DFT results

MACE-MPA-0 (machine-learned potential) gives rock-salt InN [Fm-3m] (+6.75% shear strain between [110] and [001]) (remark: without LO-TO splitting) a highest optical phonon frequency at Γ of 213 1/cm. When InN (F-43m) is measured, the highest zone-centre phonon is 457 cm⁻¹ (film, Raman scattering).
rVV10 gives MgRhNiIn [F-43m, cubic] (remark: without LO-TO splitting) a highest optical phonon frequency at Γ of 265 1/cm.